At the DFT (PBEsol) level, a (112̄0)-oriented surface of Al1 Ga1 O3 (R3m) (9.2 Å thick layer) shows a mean nearest-neighbour distance of 1.844 angstrom, a distance between the top and bottom atomic planes of the slab of 8.993 angstrom and a shortest nearest-neighbor distance of 1.705 angstrom.

According to DFT (PBEsol), a neutral Se-on-Ga antisite in a sheet of gallium selenide (simulation box of 36 atoms) (remark: doubtful) has a vacuum work function of 5.1 eV.

According to DFT (PBEsol), a neutral vacancy on the C sublattice (site 2 of 2) in zeta-Nb₄C₃ (simulation box of 28 atoms) has an average outward displacement of the defect's nearest neighbors of 0.037 angstrom and a maximum atomic displacement in the host lattice of 0.049 angstrom.

At the DFT (PBEsol) level, the (010) surface of W3Mo (Immm) (8.9 Å film) shows a vacuum work function of 4.8 eV.

According to DFT (PBE), a (100)-oriented surface of Ge1 Si3 (C2) (6.7-Å-thick slab passivated with hydrogen) has a conduction band minimum below the vacuum level of 3.7 eV.

At the optB86b-vdW level, a B substitutional on Si (site 2 of 3) in C5 Si3 W2 (R3m) (site fraction 1/12) shows a DOS within ~0.4 eV of EF of 0.262 states/eV per atom.

According to DFT (LDA), a neutral B interstitial in Ag9InSnSb (P4mm) (24-atom cell) has a DOS within ~0.4 eV of EF of 0.290 states/eV per atom.

According to PBEsol+D3, the (11-20) surface of wurtzite GaSb (P63mc) (8.6 Å film) has a conduction band minimum below the vacuum level of 3.7 eV. Measurements on GaSb (cubic, F-43m) find an electron affinity of 4.06 eV (300 K).

At the MEAM (force field) level, a (100)-oriented surface of Ni3 Pt1 (C2/m) (8.5 Å thick layer) shows a γ_surf of 1.6 J m-2.

According to GLLB-SC, CuAu-ordered InGaP2 (P-4m2) has a conduction-band effective mass of 0.12 m0. In the lab, InGaP2 (alloy, F-43m) shows an electron mass of 0.092 m_e (film, optically detected cyclotron resonance).

At the PBE+D3(BJ) level, Mo3 S3 Se3 Te2 W1 (Pm) shows a unit cell dimension a of 5.650 angstrom, a lattice parameter b of 3.283 angstrom and a c of 12.91 angstrom.

At the optB88-vdW level, a F substitutional on O in K2 O6 Sb1 Ta1 (Fm3̄m) (site fraction 1/24) shows a calculated width of the largest electronic gap close to EF of 1.539 eV and a calculated E_LUMO − E_HOMO of 0.000 eV.

According to DFT (PBE), a (112̄0)-oriented surface of Al1 Ga1 Sb2 (R3m) (4.4 Å thick layer) has a conduction band minimum below the vacuum level of 3.8 eV.

At the DFT (PBEsol) level, a neutral vacancy on the Se sublattice in a sheet of S1 Se1 Ti1 (simulation box of 36 atoms) (remark: doubtful) shows a vacuum work function of 5.3 eV.

At the DFT (LDA) level, a Pb substitutional on Cu in Ca1 Cu1 P1 (P6₃/mmc) (site fraction 1/8) (remark: doubtful) shows a DOS within ~0.4 eV of EF of 0.200 states/eV per atom.

At the MACE-MPA-0 (machine-learned potential) level, a neutral Ge-on-Si antisite in Ge1 O8 Si2 Sn1 (C2/m) (relative to the pure elements, supercell of 36 atoms) shows a ΔEf of 2.7 eV.

According to SevenNet-0 (machine-learned potential), cupric oxide (P4₂/mmc) has a V/N of 11 Å^3/atom. In the lab, CuO (C2/c) shows a volume of 10.13 Å³/atom (diffraction).

At the rSCAN level, gallium-I shows a DOS within ~0.2 eV of EF of 0.196 states/eV per atom and an average Fermi velocity of 8.376 10⁵ m/s.

According to r2SCAN+rVV10, a nanosheet of tetradymite-type Bi₂Se₂Te (2L) has a conduction band minimum below the vacuum level of 4.8 eV.

According to PET-OMat-S (machine-learned potential), Cu1 S4 Zn1 (P2₁/c) has a bulk modulus B0 of 70 GPa.

According to HSE06@PBE, a nanosheet of F2 Pb1 S2 Zr1 (P4mm) (1 ML) (remark: doubtful) has an E_vac − E_VBM of 7.2 eV.

At the PW91 level, a neutral interstitial Li atom in rutile cobalt(II) fluoride (biaxially strained by -1.6% in the (001) plane, cell of 24 atoms) shows a total spin magnetic moment of the cell of 23 μ_B and a highest spin magnetic moment among all atomic sites of 2.623 μ_B.

According to PBE+D3(BJ), a nanosheet of Ga1 In1 Se2 (R3m) (2L) has a mean nearest-neighbour distance of 2.573 angstrom, a thickness d from the bottommost to the topmost atom of 13.30 angstrom and an average layer-to-layer distance of 8.172 angstrom.

At the PBE0 level, Ru2 Se3 Te1 (P2₁) (remark: doubtful: it includes the strain energy of another functional's geometry) shows a mixing enthalpy with respect to Pa3̄ RuTe₂ and Pa3̄ RuSe₂ of 32.96 meV per atom.

At the PET-OMat-S (machine-learned potential) level, C5 Ge1 Si6 (Cm) shows a mixing enthalpy with respect to Imm2 SiGe and Imm2 SiC of 87.46 meV per atom.

According to DFT (PBEsol), a (010)-oriented surface of lead chromate (Cmmm) (6.7 Å thick layer) has a mean nearest-neighbour distance of 1.947 angstrom, a distance between the top and bottom atomic planes of the slab of 5.855 angstrom and a shortest nearest-neighbor distance of 1.827 angstrom.

At the PW91 level, a (001)-oriented surface of B1 silver chloride (10.9 Å thick layer) shows an E_vac − E_VBM of 5.7 eV. When AgCl (Fm-3m) is measured, the ionisation energy is 7.55 eV (UPS).

At the DFT (PBEsol) level, a neutral vacancy on the N sublattice (site 2 of 2) in C1 Hf4 N3 (R3̄m) (simulation box of 32 atoms) shows an average outward displacement of the defect's nearest neighbors of 0.042 angstrom and a maximum atomic displacement in the host lattice of 0.043 angstrom.

According to DFT (PBE), Al1 Ga2 In3 O12 Zn3 (Cm) (remark: doubtful) has a hole effective mass (harmonic mean over directions) of 1.252 m0.

According to DFT (PBEsol), Fe substituting for Pt (site 2 of 2) in PtPdGeSi (Pm) (1 in 8) has a DOS within ~0.4 eV of EF of 0.274 states/eV per atom.

At the DFT (PBEsol) level, a (100)-oriented surface of Hg2 Mg1 S1 Te2 (Imm2) (6.7 Å thick layer) shows an E_vac − E_VBM of 5.1 eV.

At the B3LYP level, the (11-20) surface of wurtzite InN (P63mc) (7.2 Å film) shows a conduction band minimum below the vacuum level of 4.5 eV. In the lab, InN (P63mc) shows an electron affinity of 5.8 eV.